Computed values

At the DFT (PBEsol) level, YNb₂Al₄ (I4/mmm) shows a lattice constant a of 6.856 Å, a lattice constant c of 5.417 Å, a density of 4.991 g/cm³ and a mean distance to the nearest neighbour of 2.721 Å.
According to DFT (r2SCAN), Cu₂NiSn (P4/mmm) has a lattice constant a of 3.702 Å, a lattice constant c of 3.923 Å, a density of 9.406 g/cm³, a mean distance to the nearest neighbour of 2.617 Å, a shortest distance from Ni to its first shell of neighbours of 2.617 Å and a longest distance from Ni to its first shell of neighbours of 2.697 Å.
According to DFT (r2SCAN), Sc2FeRu3C2P2 (Cm) has a lattice constant a of 10.97 Å, a lattice constant b of 3.568 Å, a lattice constant c of 6.766 Å, a density of 6.709 g/cm³, a mean distance to the nearest neighbour of 2.036 Å and a β of the conventional cell of 90.66 °.
At the DFT (r2SCAN) level, Ru2GeSi (P21) (+2.4% biaxial strain in the (010) plane) shows a lattice constant a of 4.891 Å, a lattice constant b of 4.673 Å, a lattice constant c of 4.909 Å, a density of 8.966 g/cm³, a mean distance to the nearest neighbour of 2.412 Å and a shortest distance from Ru to its first shell of neighbours of 2.405 Å.
At the hybrid DFT (HSE06) level, zinc telluride (ZnTe) (P6₄22) ((112̄0) in-plane biaxial strain of -1.2%) shows a lattice constant a of 4.284 Å, a lattice constant c of 9.608 Å, a density of 6.230 g/cm³, a mean distance to the nearest neighbour of 2.678 Å, a shortest distance from Te to its first shell of neighbours of 2.677 Å and a longest distance from Te to its first shell of neighbours of 2.694 Å. In experiments on unstrained ZnTe (F-43m), the density is 5.51 g/cm³ (300 K).
At the DFT (r2SCAN) level, Pt₂Ni₂GeSi₃ (Pm) shows a lattice constant a of 5.413 Å, a lattice constant b of 3.475 Å, a lattice constant c of 5.868 Å, a density of 9.995 g/cm³, a mean distance to the nearest neighbour of 2.346 Å and a β of the conventional cell of 90.19 °.
At the DFT (r2SCAN) level, ordered Hf₀.₂Zr₀.₈Zn (P4/mmm) shows a lattice constant a of 3.313 Å, a lattice constant c of 16.58 Å, a density of 7.938 g/cm³, a mean distance to the nearest neighbour of 2.863 Å, a shortest distance from Zn to its first shell of neighbours of 2.836 Å and a longest distance from Zn to its first shell of neighbours of 3.362 Å.
According to hybrid DFT (HSE06), Mg₃ZnPb₂S₄Se₂ (P1) has a lattice constant a of 6.454 Å, a lattice constant b of 7.456 Å, a lattice constant c of 7.577 Å, a density of 4.380 g/cm³, a mean distance to the nearest neighbour of 2.497 Å and a shortest distance from Mg to its first shell of neighbours of 2.418 Å.
According to DFT (r2SCAN), Ca3Cu2O5 (Immm) (-1% biaxial strain in the (010) plane) has a lattice constant a of 3.189 Å, a lattice constant b of 3.832 Å, a lattice constant c of 19.66 Å, a density of 4.526 g/cm³, a mean distance to the nearest neighbour of 2.049 Å and a shortest distance from O to its first shell of neighbours of 1.915 Å.
According to DFT (PBEsol), MnPt₄Ni₅ (P4/m) has a lattice constant a of 5.902 Å, a lattice constant c of 3.605 Å, a density of 14.92 g/cm³ and a mean distance to the nearest neighbour of 2.570 Å.
At the DFT (r2SCAN) level, Zr4TiTaN6 (Amm2) (+2% biaxial strain in the (100) plane) shows a lattice constant a of 5.392 Å, a lattice constant b of 3.172 Å, a lattice constant c of 16.48 Å, a density of 7.985 g/cm³, a mean distance to the nearest neighbour of 2.241 Å and a shortest distance from Ti to its first shell of neighbours of 2.234 Å.
According to DFT (PBEsol), Co3Ni (R-3m) (-3% biaxial strain in the (0001) plane) has a lattice constant a of 2.374 Å, a lattice constant c of 24.46 Å, a density of 9.831 g/cm³, a mean distance to the nearest neighbour of 2.374 Å, a shortest distance from Co to its first shell of neighbours of 2.374 Å and a longest distance from Co to its first shell of neighbours of 2.464 Å.
At the hybrid DFT (HSE06) level, MgHg₂Zn₃Te₆ (P3m1) shows a lattice constant a of 4.472 Å, a lattice constant c of 22.09 Å, a density of 6.023 g/cm³ and a mean distance to the nearest neighbour of 2.714 Å.
At the DFT (r2SCAN) level, HfZr₂Ni₄Ge₄ (Immm) shows a lattice constant a of 3.913 Å, a lattice constant b of 6.477 Å, a lattice constant c of 12.92 Å, a density of 8.988 g/cm³ and a mean distance to the nearest neighbour of 2.493 Å.
At the r²SCAN+D3(BJ) level, HRhS₂ (Pmn2₁) shows a lattice constant a of 3.540 Å, a lattice constant b of 7.627 Å, a lattice constant c of 4.622 Å, a density of 4.472 g/cm³ and a mean distance to the nearest neighbour of 1.846 Å.
According to hybrid DFT (HSE06), RuFeP₄ (P2/m) ((001) in-plane biaxial strain of +2%) has a lattice constant a of 5.088 Å, a lattice constant b of 2.838 Å, a lattice constant c of 5.723 Å, a density of 5.642 g/cm³, a mean distance to the nearest neighbour of 2.263 Å and a shortest distance from Fe to its first shell of neighbours of 2.259 Å.
According to DFT (PBE), TmCo2InSn (P4/nmm) has a lattice constant a of 4.136 Å and a lattice constant c of 11.09 Å.
According to DFT (r2SCAN), PdNi₆ (C2/m) has a lattice constant a of 8.298 Å, a lattice constant b of 2.545 Å, a lattice constant c of 7.495 Å, a density of 9.660 g/cm³, a mean distance to the nearest neighbour of 2.451 Å and a β of the conventional cell of 95.09 °.
According to DFT (r2SCAN), Ti₂W₁₀Al₃Cu (Fmm2) has a lattice constant a of 9.977 Å, a lattice constant b of 9.987 Å, a lattice constant c of 9.816 Å, a density of 14.12 g/cm³, a mean distance to the nearest neighbour of 2.545 Å and a shortest distance from Cu to its first shell of neighbours of 2.728 Å.
At the DFT (r2SCAN) level, La₃CuO₆ (P2/m) shows a lattice constant a of 3.977 Å, a lattice constant b of 5.607 Å, a lattice constant c of 6.847 Å, a density of 6.449 g/cm³, a mean distance to the nearest neighbour of 2.103 Å and a β of the conventional cell of 103.7 °.
According to DFT (r2SCAN), Ba₂LaNbO₆ (C2/m) has a lattice constant a of 10.53 Å, a lattice constant b of 6.089 Å, a lattice constant c of 6.168 Å, a density of 6.191 g/cm³, a mean distance to the nearest neighbour of 2.181 Å and a β of the conventional cell of 125.1 °.
At the DFT (r2SCAN) level, B2 lead(II) selenide (at 2 GPa) shows a lattice constant a of 3.722 Å, a density of 9.216 g/cm³, a mean distance to the nearest neighbour of 3.223 Å, a shortest distance from Pb to its first shell of neighbours of 3.223 Å, a longest distance from Pb to its first shell of neighbours of 3.223 Å and a change in volume of -3.373 %. When PbSe (clausthalite, cubic, Fm-3m) at ambient pressure is measured, the density is 8.1 g/cm³ (single crystal).
According to r²SCAN+rVV10, Ti2NbMoS8 (Pmm2) has a lattice constant a of 3.300 Å, a lattice constant b of 12.15 Å, a lattice constant c of 5.719 Å, a density of 3.918 g/cm³, a mean distance to the nearest neighbour of 2.428 Å and a shortest distance from S to its first shell of neighbours of 2.420 Å.
At the DFT (r2SCAN) level, Y₂ZrIr₃ (P4/mmm) shows a lattice constant a of 3.283 Å, a lattice constant c of 10.75 Å, a density of 12.12 g/cm³, a mean distance to the nearest neighbour of 2.873 Å, a shortest distance from Zr to its first shell of neighbours of 2.808 Å and a longest distance from Zr to its first shell of neighbours of 2.808 Å.
At the r²SCAN+D3(BJ) level, 4H-SnS2 (P63mc) (at 6 GPa) shows a lattice constant a of 3.588 Å, a lattice constant c of 10.92 Å, a density of 4.987 g/cm³, a mean distance to the nearest neighbour of 2.534 Å, a shortest distance from Sn to its first shell of neighbours of 2.533 Å and a longest distance from Sn to its first shell of neighbours of 2.537 Å. Measurements on SnS2 (berndtite (beta), P-3m1) at ambient pressure find a density of 4.46 g/cm³. Measurements on SnS2 (berndtite-4H, P63mc) at ambient pressure find a = 3.65, c = 11.8 Å.
At the DFT (r2SCAN) level, IrRhSi₂ (P2₁/m) ((010) in-plane biaxial strain of +0.5%) shows a lattice constant a of 5.586 Å, a lattice constant b of 3.133 Å, a lattice constant c of 6.373 Å, a density of 10.46 g/cm³, a mean distance to the nearest neighbour of 2.411 Å and a shortest distance from Ir to its first shell of neighbours of 2.418 Å.
According to DFT (r2SCAN), Ba₂Au₆SiGe (P4mm) has a lattice constant a of 6.599 Å, a lattice constant c of 5.324 Å, a density of 11.15 g/cm³, a mean distance to the nearest neighbour of 2.672 Å, a shortest distance from Si to its first shell of neighbours of 2.429 Å and a longest distance from Si to its first shell of neighbours of 2.502 Å.
At the r²SCAN+D3(BJ) level, SiCN2 (Pmn21) shows a lattice constant a of 2.630 Å, a lattice constant b of 4.422 Å, a lattice constant c of 6.097 Å, a density of 3.190 g/cm³ and a mean distance to the nearest neighbour of 1.536 Å.
At the HSE06+D3 level, C22H18N4O6S2 (P21/c) (+0.5% uniaxial strain along [100]) shows a lattice constant a of 14.11 Å, a lattice constant b of 5.122 Å, a lattice constant c of 17.09 Å, a density of 1.604 g/cm³, a mean distance to the nearest neighbour of 1.198 Å and a shortest distance from O to its first shell of neighbours of 1.221 Å. As measured, C22H18N4O6S2 (P21/c) has a = 14.149 Å (single crystal, 123 K, single-crystal X-ray diffraction, on the paper's own axes).
At the DFT (r2SCAN) level, Nb₂CoCu (I4/mmm) (under uniaxial strain of -1.5% in the [110] direction) shows a lattice constant a of 3.794 Å, a lattice constant c of 15.90 Å, a density of 8.947 g/cm³, a mean distance to the nearest neighbour of 2.561 Å, a shortest distance from Nb to its first shell of neighbours of 2.497 Å and a longest distance from Nb to its first shell of neighbours of 3.022 Å.
According to HSE06+D3, MgAl2S4 (R-3m) has a lattice constant a of 3.675 Å, a lattice constant c of 37.00 Å, a density of 2.377 g/cm³ and a mean distance to the nearest neighbour of 2.254 Å.
At the r²SCAN+D3(BJ) level, TaNb₂MoS₈ (P6̄m2) (under uniaxial strain of +1.5% in the [11̄00] direction) shows a lattice constant a of 3.321 Å, a lattice constant c of 24.41 Å, a density of 5.175 g/cm³, a mean distance to the nearest neighbour of 2.452 Å, a shortest distance from Mo to its first shell of neighbours of 2.428 Å and a longest distance from Mo to its first shell of neighbours of 2.444 Å.